First-principles data

Mn6Ni16Si7 [Fm-3m] was studied in r2SCAN, from the optical spectrum, where its intraband plasma frequency equals 1.90 eV. Be1 Cd1 Ge2 P4 [I4̄, #82] (temperature: 300, mass of: Be, mass: 111.0) was studied in Boltzmann equation in r2SCAN, with Be's mass set to 111, where its wave-like tunneling fraction of the lattice thermal conductivity at 300 K from the Boltzmann transport equation in r2SCAN with the mass of one element altered equals 0.36 %, its four-phonon contribution to the total scattering rate of heat-carrying phonons at 300 K with one element's mass modified (BTE, r2SCAN) equals 7.4 %, its mean free path above which phonons carry half of the heat at 300 K (Boltzmann transport equation, r²SCAN, altered mass for one element) equals 247.8 nm, its κL along a at 300 K (BTE, r2SCAN, one element's mass modified) equals 19.28 W m⁻¹ K⁻¹, its b-direction κph at 300 K from the Peierls–Boltzmann equation at the r²SCAN level, with one element assigned a different atomic mass equals 19.28 W m⁻¹ K⁻¹ and its κL along c at 300 K (r2SCAN BTE, mass of one atomic species changed) equals 17.53 W m⁻¹ K⁻¹. Within r2SCAN meta-GGA, O12 Te1 Y6 [R3̄, #148] is found to have a r2SCAN-BTE phonon thermal conductivity at 300 K, maximised over all directions of 7.70 W m⁻¹ K⁻¹. Within r2SCAN meta-GGA, scheelite-type YAsO₄ [I4₁/a, #88] is found to have an optical dielectric constant calculated with r2SCAN of 3.69. perovskite KZnF3 [Pm-3m] (element: F) was studied in r2SCAN, harmonic, where its lowest Γ-point optical phonon frequency (r2SCAN, negative if imaginary) equals 132 cm⁻¹, its highest Γ-point phonon frequency without LO-TO splitting (r2SCAN) equals 425 cm⁻¹, its minimum r2SCAN phonon frequency at cell-doubling zone-boundary points (negative if imaginary) equals 62 cm⁻¹, its max. imag. phonon freq. (r2SCAN, listed as negative, 0 if none) equals 0 cm⁻¹, its phonon cutoff frequency from r2SCAN equals 535 cm⁻¹ and its r2SCAN phonon frequency averaged over all modes equals 215 cm⁻¹. In experiments on it, the highest zone-centre phonon is 408.1 cm⁻¹ (single crystal, infrared reflectivity at room temperature). Al1 Re4 Ti5 [R3̄m, #166] (spin-orbit: if heavy) was studied in the Boltzmann equation for a metal (on r2SCAN's electron-phonon coupling, with PBEsol's spin-orbit correction), where its electron-phonon resistivity ρe-ph at T = 300 K equals 87.47 μΩ cm, its minimum over directions of the phonon-limited resistivity ρ at 300 K (r2SCAN, with SOC correction if any) equals 82.92 μΩ cm, its maximum-to-minimum directional resistivity ratio from r2SCAN with any spin-orbit coupling correction equals 1.18, its r2SCAN electron mean free path at 300 K, including any spin-orbit correction equals 2.6 nm, its Drude relaxation time at 300 K (r2SCAN, with any spin-orbit correction) equals 9.5 fs and its electrical resistivity of a square nanowire 8 nm wide at 300 K (r2SCAN, with any SOC correction) equals 103.2 μΩ cm. Within r2SCAN with the gap of HSE06, with independent particles, Cs2 Mo3 O10 [C2/c, #15] is found to have a k (film, λ = 532 nm) of 0.00 and an optical constant n of the film at a wavelength of 532 nm of 1.93. MgAl2O4 spinel [Fd-3m] (temperature: 300) was studied in HSE06 hybrid DFT, where its lattice thermal conductivity (LTC) along the highest-LTC direction, HSE06-BTE, 300 K equals 36.16 W m⁻¹ K⁻¹, its mean lattice contribution to the thermal conductivity at 300 K with all elements monoisotopic (Boltzmann equation, HSE06) equals 36.59 W m⁻¹ K⁻¹, its τ_4ph⁻¹/τ_tot⁻¹ for heat-carrying phonons at T = 300 K (HSE06, Boltzmann equation) equals 3.0 %, its cutoff MFP giving half of the total lattice thermal conductivity at 300 K by the BTE with the HSE06 hybrid functional equals 88.3 nm, its lattice thermal conductivity κa at 300 K (Boltzmann transport, HSE06 hybrid functional) equals 36.16 W m⁻¹ K⁻¹ and its κ_lat along the b axis at 300 K from the phonon Boltzmann equation in HSE06 equals 36.16 W m⁻¹ K⁻¹. Measurements on MgAl2O4 (Fd-3m) find a thermal conductivity of 15.1 W/(m K) (spinel, ceramic). Within r2SCAN meta-GGA, Mg2 Mn1 Pd5 [Pbam, #55] is found to have a formation energy of -0.58 eV per atom. Within r2SCAN meta-GGA, Rh2UO6 [P42/mnm] is found to have a r2SCAN-BTE phonon thermal conductivity at 300 K, maximised over all directions of 23.51 W m⁻¹ K⁻¹. Within r2SCAN meta-GGA, Ag2 Li2 Na1 [P4/mmm, #123] is found to have a r.m.s. velocity on the Fermi surface of 9.51 10⁵ m/s, a plasma frequency ωp along a of 4.76 eV, an unscreened plasma frequency along b of 4.76 eV and a plasma frequency for light polarized along c of 7.47 eV. defect chalcopyrite ZnGa₂Te₄ was studied in r2SCAN with spin-orbit coupling, where its r²SCAN valence-band split-off gap Δso equals 0.844 eV, its r2SCAN spin splitting at the valence band maximum equals 0.000 meV, its VBM k-linear spin-splitting strength (r2SCAN+SOC) equals 0.11 eV Å, its Rashba character of the spin texture around the valence band maximum in r²SCAN equals 0.00 % and its r2SCAN spin splitting at the conduction band minimum equals 19 meV. CaFe2O4-type BaLa₂O₄ was studied in r2SCAN+rVV10, where its density equals 6.45 g cm⁻³, its decomposition energy (negative if stable) equals -12 meV/atom and its cohesive energy (E_coh) equals 6.65 eV per atom. Gd1 Li1 Te2 [R3̄m, #166] was studied in HSE06 hybrid DFT, where its computed Eg^dir equals 1.84 eV. SnGeO4 [Cmmm] was studied in r2SCAN+rVV10, where its energy separation to the next conduction band at the CBM equals 4.63 eV, its minimum splitting between the top two valence bands near the VBM equals 0.63 eV, its lowest hole effective mass in any crystal direction equals 1.33 m_0, its largest principal effective mass of holes equals 1.81 m_0, its abs(Ev↑ − Ev↓) equals 0.00 eV and its energy separation between the highest and second-highest valence bands at the VBM k-point equals 0.79 eV. Within r2SCAN+rVV10, a TlInS₂-III(101̄0) slab is found to have a surface formation energy of 0.49 J/m². Within r2SCAN meta-GGA, Pd1 Sb2 Y2 [P6₃mc, #186] is found to have a density of 6.86 g cm⁻³, a decomposition energy (negative if stable) of 47 meV/atom, a cohesive energy (E_coh) of 4.75 eV per atom and a density of states at the Fermi level of 0.08 per eV per atom. Within r2SCAN meta-GGA, a B2 Fe6 Si1(112) slab [Immm, #71] is found to have a workfunction of 4.52 eV. Within r2SCAN meta-GGA, Ni2 Sc1 Sn2 Ti1 [R3m, #160] is found to have a computed band gap of 0.00 eV. a La1 Mn2 Ni3(202̄1) slab [P6/mmm, #191] was studied in r2SCAN meta-GGA, where its surface formation energy equals 1.62 J/m². Within r2SCAN+rVV10, O3 Rh1 Tm1 [Pnma, #62] is found to have a formation energy of -2.57 eV per atom. Within r2SCAN meta-GGA, In3 Mg6 Tl1 [P2₁/m, #11] is found to have a r.m.s. velocity on the Fermi surface of 9.92 10⁵ m/s, a plasma frequency ωp along a of 6.44 eV, an unscreened plasma frequency along b of 6.85 eV and a plasma frequency for light polarized along c of 5.95 eV. Within r2SCAN meta-GGA, Co3 O6 Pd1 [P2/m, #10] is found to have a density of 6.49 g cm⁻³, a decomposition energy (negative if stable) of 107 meV/atom and a cohesive energy (E_coh) of 4.55 eV per atom. Y2IrGa3 [P63/mmc] was studied in r2SCAN, from the Fermi surface, where its mean plasma energy ħω_p equals 2.72 eV. Within r2SCAN meta-GGA, a Hf2 Te3(112̄0) slab [R3̄, #148] is found to have a workfunction of 4.54 eV. O1 Se1 Ti1 [P2₁3, #198] was studied in r2SCAN meta-GGA, where its magnetic moment equals 0.00 Bohr magnetons per atom. ordered ZrSn₀.₅Si₁.₅ [Pmmn, #59] was studied in r2SCAN meta-GGA, where its formation energy equals -0.47 eV per atom. Within r2SCAN+rVV10, Ag2 Cs1 Nb1 Se4 [Ama2, #40] is found to have a formation energy of -0.80 eV per atom. an As3 Fe2 Ti4(111) slab [Amm2, #38] was studied in r2SCAN meta-GGA, where its surface formation energy equals 1.61 J/m². ZnMnTi2O6 [R3] was studied in r2SCAN+U (remark: without scattering by spins), where its BTE-calculated LTC along the a axis at 300 K using r2SCAN+U equals 6.26 W m⁻¹ K⁻¹, its lattice thermal conductivity along the b axis at 300 K (BTE, r2SCAN+U) equals 6.26 W m⁻¹ K⁻¹, its κph ∥ c (300 K, BTE, r2SCAN with Hubbard U) equals 5.05 W m⁻¹ K⁻¹, its phonon thermal conductivity κph in the direction where it is highest, from the Boltzmann equation with r2SCAN+U at 300 K equals 6.26 W m⁻¹ K⁻¹ and its average κL at 300 K without isotope scattering (r2SCAN+U, phonon BTE) equals 5.89 W m⁻¹ K⁻¹. Bi1 Mg14 Sn1 [P6̄m2, #187] was studied in r2SCAN meta-GGA, where its bulk modulus K equals 42 GPa. The (101) surface of Tb5AsSe5 [C2/m] was studied in r2SCAN meta-GGA, where its surface formation energy equals 0.61 J/m².